| Compound | Symmetry | System | Theory | Remark | Result | experiment |
|---|---|---|---|---|---|---|
| CuAsO$_{3}$ | R$\bar{3}$ | valence-band holes | HSE06 + spin-orbit coupling | The holes are so heavy that they may hop rather than move in bands, which the calculation assumes | (S²σ/τ)_max at T = 300 K 19 ×10¹⁰ W/(m K² s); (S²σ/τ)_max at T = 900 K 15 ×10¹⁰ W/(m K² s) | - |
| Ba$_{6}$PtAgAu | P$\bar{3}$1c | Au-197 Moessbauer spectrometry | r2SCAN | - | Au quadrupole splitting -0.05 mm/s | - |
| Sc8PdAu2 | C2/m | - | r2SCAN | - | Au quadrupolar coupling constant C$_{Q}$ (absolute value) 246 MHz; highest NQR transition frequency for Au 125 MHz | - |
| La$_{3}$Pd$_{3}$Au$_{2}$ | P$\bar{6}$2m | Au-197 Moessbauer spectrometry | r2SCAN | - | Au quadrupole splitting 3.08 mm/s; main component V$_{zz}$ of the EFG tensor at Au 29.0 ×10²¹ V/m²; asymmetry parameter η of the Au EFG tensor 0.00 | - |
| KSb | P2$_{1}$/c | - | revTPSS | - | lattice parameter a 7.235 Å; lattice parameter b 7.002 Å; lattice constant c 13.501 Å; ∠(a, c) 114.77 deg | a = 7.156, b = 6.917, c = 13.355 Å (diffraction, on the paper's own axes) |
| Sr$_{4}$ZrN$_{4}$ | P$\bar{1}$ | - | r2SCAN + spin-orbit coupling | The undoped crystal's own electrons and holes change the coefficient by 10 μV/K or more up to 10¹⁸ per cm³ at 900 K, and the second set's often at heavier doping and lower temperature too. Those values hang on the gap, and on giving electrons and holes the same relaxation time. r2SCAN usually makes a gap too narrow. HSE06 gives these bands a gap of 1.76 eV | undoped conductivity σ divided by scattering time τ at 600 K 3.2e-05 ×10¹⁸ per Ω m s | - |
| C$_{14}$H$_{18}$N$_{2}$S$_{6}$ | P$\bar{1}$ | - | r2SCAN+rVV10 shifted to the HSE06 gap | - | direct absorption coefficient at 589 nm 36 per μm | - |
| VNi3Ir | Cm | - | r2SCAN | - | Ir quadrupolar coupling constant C$_{Q}$ (absolute value) 205 MHz; highest NQR transition frequency for Ir 103 MHz | - |
| ZnInGaTeSe$_{3}$ | P1 | - | r2SCAN+rVV10 | - | one-dimensional r.m.s. amplitude of vibration of zinc atoms at 298 K 0.121 Å; one-dimensional r.m.s. amplitude of vibration of indium atoms at 298 K 0.112 Å; one-dimensional r.m.s. amplitude of vibration of gallium atoms at 298 K 0.113 Å; one-dimensional r.m.s. amplitude of vibration of tellurium atoms at 298 K 0.108 Å; one-dimensional r.m.s. amplitude of vibration of selenium atoms at 298 K 0.110 Å | - |
| RhPd$_{4}$Au | C2/m | - | r2SCAN | - | main component V$_{zz}$ of the EFG tensor at Au -1.25 ×10²¹ V/m²; asymmetry parameter η of the Au EFG tensor 0.07; Au quadrupolar coupling constant C$_{Q}$ (absolute value) 16.5 MHz; highest NQR transition frequency for Au 8.27 MHz | - |
| Zr$_{3}$IrPd$_{2}$ | Cmmm | Ir-193 Moessbauer spectrometry | r2SCAN | - | Ir quadrupole splitting 0.43 mm/s; main component V$_{zz}$ of the EFG tensor at Ir 2.62 ×10²¹ V/m²; asymmetry parameter η of the Ir EFG tensor 0.67 | - |
| Fe$_{2}$Co$_{3}$Ni$_{2}$ | C2/m | - | r2SCAN + spin-orbit coupling | - | MAE/V 0.82 MJ/m³; magneto-crystalline anisotropy energy E$_{MCA}$ 0.057 meV per magnetic atom; anisotropy field B$_{a}$ 1.1 T; κ (magnetic hardness) 0.54; theoretical limit of the magnetic energy product (BH)_max 705 kJ/m³ | - |
| Cu$_{2}$AuAsSe$_{4}$ | I$\bar{4}$2m | Au-197 Moessbauer spectrometry | r2SCAN | - | Au quadrupole splitting 0.86 mm/s; main component V$_{zz}$ of the EFG tensor at Au 8.12 ×10²¹ V/m²; asymmetry parameter η of the Au EFG tensor 0.00 | - |
| Co$_{2}$Rh$_{9}$Ir | P4/mmm | Ir-193 Moessbauer spectrometry | r2SCAN | - | Ir quadrupole splitting -0.30 mm/s; main component V$_{zz}$ of the EFG tensor at Ir -1.97 ×10²¹ V/m²; asymmetry parameter η of the Ir EFG tensor 0.00 | - |
| Ba$_{2}$Sn | Pnma | - | r2SCAN + spin-orbit coupling | The undoped crystal's own electrons and holes change the coefficient by 10 μV/K or more up to 10¹⁹ per cm³ at 600 K and up to 10²⁰ at 900 K, and the second set's often at heavier doping and lower temperature too. Those values, of which some even have their sign reversed, hang on the gap, and on giving electrons and holes the same relaxation time. r2SCAN usually makes a gap too narrow. HSE06 gives these bands a gap of 0.38 eV | intrinsic c-axis thermopower at 900 K -131 μV/K | - |
| TiTaMn$_{2}$ | Fm$\bar{3}$m | - | r2SCAN | - | mean spins by Hirshfeld partitioning (Mn) 0.67 μB | - |